LDA (VWN) predicts that WMoSSe₃ (P3m1) has a theoretical band gap of 0.67 eV.

PBE gives Mo₃Mn₃IrPt (Pm) a theoretical band gap of 0.00 eV.

HSE06 gives Cu₂InAlO₄ (P2/m) a theoretical band gap of 2.34 eV.

PBE+D3(BJ) gives AlB₇N₈ (Cm) a theoretical band gap of 1.66 eV.

rev-vdW-DF2 gives Au₂PdIn (Pmmm) a theoretical band gap of 0.00 eV.

PBEsol gives Ta3Nb3CN2 (P3m1) (-1.5% biaxial strain in the (0001) plane) a theoretical band gap of 0.00 eV.

HSE06 gives a free-standing 2D crystal of VTe₂ (+3% biaxial strain in its plane) a theoretical band gap of 0.00 eV.

rev-vdW-DF2 predicts that SnHg₂SeTe₂ (P3m1) has a theoretical band gap of 0.00 eV.

Measurements on Si0.5Ge0.5 (alloy, amorphous) find an optical gap of 1.43 eV (film, hydrogenated a-Si,Ge:H, about 50 at.% Ge, magnetron sputtered, Tauc plot). HSE06@PBE gives SiGe (Ama2) (-1% uniaxial strain along [010]) a theoretical band gap of 0.87 eV.

PBEsol predicts that Cd4Te3Se (P-43m) (+5.4% shear strain between [001] and [110]) has a theoretical band gap of 0.38 eV.

In experiments on GaAlO3 (alloy, R-3c), the band gap is 6.45 eV (film, XPS energy-loss onset). TPSS predicts that GaAlO₃ (R3m) (+1% biaxial strain in the (0001) plane) has a theoretical band gap of 2.57 eV.

PBEsol predicts that tetragonal YOCl (+3% biaxial strain in the (001) plane) has a theoretical band gap of 4.79 eV.

Measurements on LaNbO4 (monoclinic fergusonite, C2/c) find a band gap of 4.35 eV (powder, UV-vis diffuse reflectance). SCAN predicts that LaNbO₄ (Cmmm) has a theoretical band gap of 2.41 eV.

Measurements on InBr (Cmcm) find a band gap of 2.13 eV (single crystal, 2 K, wavelength-modulated absorption). GW (G₀W₀@PBE) predicts that InBr (Pm3̄m) has a theoretical band gap of 1.89 eV.

LDA predicts that SrFe₂HfO₆ (R32) (on the lattice of SrAl2HfO6) has a theoretical band gap of 0.00 eV.

r²SCAN predicts that NbZr₃C₂Ge₂ (Cmm2) has a theoretical band gap of 0.00 eV.

GW (G₀W₀@PBE) gives ScGa₂AlN₄ (P4̄2m) a theoretical band gap of 3.67 eV.

PBE0 predicts that KCr₃O₈ (C2/m) (spins alternating (010) planes) has a theoretical band gap of 3.42 eV.

PBE+D4 predicts that BaCu₂PBr (I4mm) (+3% biaxial strain in the (001) plane, other dimensions held) has a theoretical band gap of 0.31 eV.

PBEsol gives Ti₃Ta₅C₄ (P3m1) (-1.5% uniaxial strain along [0001], other dimensions held) a theoretical band gap of 0.00 eV.

vdW-DF gives AgCuAl₂ (Cm) (+1.6% uniaxial strain along [001], other dimensions held) a theoretical band gap of 0.00 eV.

LDA predicts that ordered TiSi₀.₅Ge₀.₅ (Pmmm) (-0.5% biaxial strain in the (001) plane) has a theoretical band gap of 0.00 eV.

PBEsol gives WMoGeSi₃ (Amm2) (+1% biaxial strain in the (100) plane) a theoretical band gap of 0.00 eV.

HSE06 gives a sheet of WMoS4 a theoretical band gap of 2.23 eV.